## monoclinic Nb2HfO6 (niobium hafnium oxide) (C2/c)
PBEsol results
cell volume per atom: 12 Å3/atom

## hexagonal CoPd5 intermetallic (P-6m2)
PBEsol results
cell volume per atom: 14 Å3/atom

## cubic Ni3AuS (nickel gold sulfide) (Pm-3m)
SOGGA results
cell volume per atom: 13 Å3/atom

## rhombohedral Ca2TiRh3 intermetallic (R-3m)
r2SCAN results
cell volume per atom: 18 Å3/atom

## rhombohedral CaYB2S6 (R-3), at 1 GPa
r2SCAN results
cell volume per atom: 22 Å3/atom

## orthorhombic BaRu2Ge2 (barium ruthenium germanide) (Fddd), +3% biaxial strain in the (010) plane
PET-OMAD-S (machine-learned potential) results
cell volume per atom: 22 Å3/atom

## FeRu5Sn6 (C2/m)
PBEsol results
cell volume per atom: 19 Å3/atom

## hexagonal Sc2S (scandium sulfide) (P63mc), at 2 GPa
PBEsol results
cell volume per atom: 19 Å3/atom

## tetragonal Sr4Sc2C (strontium scandium carbide) (I41/amd), at 3 GPa
PBEsol results
cell volume per atom: 31 Å3/atom

## orthorhombic Co5Ga6 intermetallic (Immm), -2% uniaxial strain along [100]
PET-OMat-S (machine-learned potential) results
cell volume per atom: 13 Å3/atom

## cubic HfTa intermetallic (Pm-3m), -1.5% biaxial strain in the (001) plane
r2SCAN results
cell volume per atom: 20 Å3/atom

## L12 TiCo3 (Pm-3m), -0.75% uniaxial strain along [111]
PET-OMat-S (machine-learned potential) results
cell volume per atom: 11 Å3/atom
measured: unstrained TiCo3 (Pm-3m): volume = 11.80 Å³/atom (diffraction)

## orthorhombic Sc5In3 intermetallic (Cmmm)
PBEsol results
cell volume per atom: 22 Å3/atom

## tetragonal Y3Os2Au intermetallic (P4/mmm)
HSEsol results
cell volume per atom: 20 Å3/atom

## tetragonal Ir4Ni3Ag intermetallic (P-4m2)
PBEsol results
cell volume per atom: 13 Å3/atom

## orthorhombic Y2Au3Si (yttrium gold silicide) (Pmm2), +0.5% biaxial strain in the (100) plane
PBEsol results
cell volume per atom: 20 Å3/atom

## U3ReO12 (Im-3m)
r2SCAN results
cell volume per atom: 17 Å3/atom

## rhombohedral Cu3Se2 (copper selenide) (R32), at 16 GPa
HISS results
cell volume per atom: 15 Å3/atom
measured: Cu3Se2 (P-421m) at ambient pressure: volume = 17.54 Å³/atom (diffraction)

## monoclinic scandium dioxide (ScO2) (C2/m), -1.2% biaxial strain in the (001) plane
r2SCAN results
cell volume per atom: 10 Å3/atom

## orthorhombic Y2HfO5 (yttrium hafnium oxide) (Cmcm)
PBEsol results
cell volume per atom: 15 Å3/atom

## Mg3CrO6 (R3)
LDA+U results
cell volume per atom: 10 Å3/atom

## rhombohedral Pb5Mg2Se2Te5 (R3m), +0.5% biaxial strain in the (0001) plane
r2SCAN results
cell volume per atom: 31 Å3/atom

## monoclinic Ca2AgBiTe4 (calcium silver bismuth telluride) (P2/m)
SCAN results
cell volume per atom: 31 Å3/atom

## BaAu2HfSe4 (I222)
r2SCAN results
cell volume per atom: 29 Å3/atom

## tetragonal TaAg2Al2Ge (tantalum silver aluminum germanide) (I4/mmm)
PET-OMat-S (machine-learned potential) results
cell volume per atom: 17 Å3/atom

## ScCrW4 (Cm), at 3 GPa
r2SCAN+rVV10 results
cell volume per atom: 15 Å3/atom

## orthorhombic WAlS4 (tungsten aluminum sulfide) (Pmmm)
PET-OMAD-S (machine-learned potential) results
cell volume per atom: 18 Å3/atom

## orthorhombic Mg5Y intermetallic (Cmmm)
MACE-MPA-0 (machine-learned potential) results
cell volume per atom: 25 Å3/atom

## triclinic Hf4Pt4Zn3Cd intermetallic (P-1), -1.2% biaxial strain in the (010) plane
MACE-MPA-0 (machine-learned potential) results
cell volume per atom: 17 Å3/atom

## WNi7 (Fm-3m), +0.8% uniaxial strain along [111]
PBEsol results
cell volume per atom: 11 Å3/atom

## C28H26N4S4 (P-1)
HSE06+D3(BJ) results
remark: doubtful: the cell isn't fully relaxed
cell volume per atom: 10 Å3/atom
measured: volume = 10.55 Å³/atom (133 K, diffraction)

## PdPtAuZn (I4/mmm)
vdW-DF2 results
cell volume per atom: 17 Å3/atom